DFT results

1. Li2ThSb2 in P-3m1: r2SCAN+rVV10 volume 26.8 A^3/atom
2. Nb2AsP in P-6m2: PBEsol volume 16.3 A^3/atom
3. LiAgI2 in I-42d: r2SCAN volume 34.1 A^3/atom
4. NaLiNiH5 in Pmmm: r2SCAN volume 9.1 A^3/atom
5. lithium iodate in P63: r2SCAN volume 13.4 A^3/atom [expt.: volume = 13.44 Å³/atom (diffraction)]
6. Rb2NaBN2 in I4/mmm: r2SCAN volume 21.5 A^3/atom
7. RbLi2Au3Bi2 in R-3m: r2SCAN volume 27.7 A^3/atom
8. KSrP in P63/mmc: r2SCAN+rVV10 volume 27.6 A^3/atom
9. Cs2SbO2(PO4) in Cmcm: r2SCAN volume 18.5 A^3/atom
10. V4MoO13 in P1: r2SCAN volume 12.9 A^3/atom
11. ScRuP in Pnma: r2SCAN+rVV10 volume 14.9 A^3/atom
12. Li5BaHg2 in R-3m: r2SCAN volume 22.6 A^3/atom
13. Cs3H(SH)2 in C2/m: r2SCAN+rVV10 volume 26.5 A^3/atom
14. Nb13Pt3 in Fm-3: r2SCAN volume 17.6 A^3/atom
15. Be3Ti2N4 in P-6m2: r2SCAN+rVV10 volume 8.1 A^3/atom
16. PbHf2N3 in R-3m: r2SCAN+rVV10 volume 14.8 A^3/atom
17. Ti3P in I-4: r2SCAN volume 15.3 A^3/atom
18. Hf4InC2S in P-6m2: r2SCAN volume 16.2 A^3/atom
19. Pb2LuSbO6 in R3: r2SCAN volume 14.2 A^3/atom
20. Y3NiPt in R3: r2SCAN volume 23.4 A^3/atom
21. Ag3SbTe4 in I-42m: r2SCAN volume 33.2 A^3/atom
22. LaBiTe2 in P4/mmm: r2SCAN+rVV10 volume 34.5 A^3/atom
23. Sr4Pt4GeP3 in P21: r2SCAN volume 22.4 A^3/atom
24. SrSn in Cmcm: r2SCAN+rVV10 volume 34.3 A^3/atom [expt.: volume = 34.25 Å³/atom (diffraction)]